With HISS, we obtain for UPd₂Ga₃ (P6/mmm, No. 191) (remark: not the ground state) a calculated bandgap energy of 0.0 eV.
With SOGGA11-X, we obtain for Cd2Hg2SeTe3 (Fmm2) a calculated direct gap Eg,dir of 2.091 eV.
With PET-MAD-S 1.6 (machine-learned potential), we obtain for GeSb₃ (R3̄m, No. 166) a second-order elastic constant C11 of 88.24 GPa, a second-order elastic constant C12 of 29.69 GPa, a second-order elastic constant C13 of 20.16 GPa, a second-order elastic constant C33 of 26.48 GPa and a second-order elastic constant C44 of -0.19 GPa.
Calculations on Hg3SnS4 (Pm-3m) with PBEsol yield a calculated bandgap energy of 0.0 eV.
Calculations on FeSn2 (I4/mcm) with PET-OMat-S (machine-learned potential) yield an average volume per atom of 19 A^3/atom. In the lab, it shows a volume of 18.92 Å³/atom (295 K, diffraction).
With HSE06, we obtain for K₂LiBi (Cmcm, No. 63) a calculated bandgap energy of 0.8 eV.
Calculations on LiTiPO (Pmma, No. 51) with PBEsol yield an E_f of -1.7 eV per atom.
With AM05, we obtain for Nb₃Si₂ (P4/mbm, No. 127) (at 15 GPa) (remark: doubtful: the average over energy may be far from the value at the Fermi level itself, and can even change the other way) a density of electronic states g(E) within roughly 0.2 eV on either side of the Fermi level of 0.682 states/eV per atom.
Calculations on TaGa₂O₄ (Imma, No. 74) with r²SCAN yield a density of electronic states g(E) within roughly 0.4 eV on either side of the Fermi level of 0.178 states/eV per atom.
Calculations on titanium (R3̄m, No. 166) (-1.6% uniaxial strain along [1-100]) with PBEsol yield a density of electronic states g(E) within roughly 0.2 eV on either side of the Fermi level of 1.249 states/eV per atom, a mean Fermi velocity ⟨vF⟩ of 2.729 10⁵ m/s, an E(ε) − E(0) of 1.814 meV per atom and a uniaxial stress (tension positive) of -1.966 GPa.
With HSE06, we obtain for ilmenite-type zinc metasilicate (R3̄, No. 148) (-1% biaxial strain in the (10-10) plane) a conduction-band effective mass of 0.37 mₑ.
Calculations on InGa₇Se₅S₃ (P3m1, No. 156) (-4.5% biaxial strain in the (0001) plane) with HSE06+D3 yield a calculated bandgap energy of 2.4 eV.
Calculations on Hf₂MnCo₃ (R3̄m, No. 166) (-1.5% biaxial strain in the (0001) plane, other dimensions held) with PBEsol yield a density of electronic states g(E) within roughly 0.2 eV on either side of the Fermi level of 1.109 states/eV per atom, a degree of spin polarisation around EF of 7.00 %, a largest single-site spin moment (m_max) of 1.683 μB, an atomic orbital magnetic moment (most magnetic element) of -0.002 μB, an E(ε) − E(0) of 8.585 meV per atom and an average of the two in-plane principal stresses (tension taken as positive) of -7.217 GPa.
With PET-OMat-S (machine-learned potential), we obtain for CaCoRh₄P₂ (Immm, No. 71) an incompressibility of 158 GPa.
Calculations on Pd2P (Cmc21) with r²SCAN yield an average volume per atom of 15 A^3/atom.
With r²SCAN, we obtain for HfTiGe2O8 (I-4) (+0.8% biaxial strain in the (001) plane) an a-axis length of 4.817 Å, a c-axis lattice parameter of 10.30 Å, a theoretical density of 6.939 g cm⁻³, a nearest-neighbor distance averaged over all atoms of 1.831 Å, a shortest bond length from Hf to its first coordination sphere of 2.100 Å and a first-shell Hf bond distance (max.) of 2.250 Å.
With PBEsol, we obtain for cerium oxide fluoride (P4/nmm, No. 129) an average volume per atom of 13 A^3/atom.
With r²SCAN, we obtain for AlSCl (P2₁/m, No. 11) a calculated direct gap Eg,dir of 4.409 eV.
Calculations on MgCu₂PbSe₄ (I4̄, No. 82) with r²SCAN yield an average volume per atom of 25 A^3/atom.
With EAM (force field), we obtain for PtCuNi (P3m1) an average volume per atom of 13 A^3/atom.
With r²SCAN, we obtain for Cu2C3S3 (P-1) (at 3 GPa) an average volume per atom of 14 A^3/atom.
Calculations on ZrScGa₄ (P6/mmm, No. 191) with WC yield a density of electronic states g(E) within roughly 0.2 eV on either side of the Fermi level of 0.296 states/eV per atom.
With HSE06, we obtain for In₂Ga₃As₅ (Imm2, No. 44) a calculated direct gap Eg,dir of 0.750 eV. Experimentally, Ga0.6In0.4As (alloy, F-43m) has a band gap of 0.9 eV (polycrystal, direct, n-type, extrapolated to 0 K, optical absorption).
With BEEF-vdW, we obtain for double perovskite LiLa₂OsO₆ (remark: doubtful: it includes the strain energy of another functional's geometry) an E_f of -2.5 eV per atom.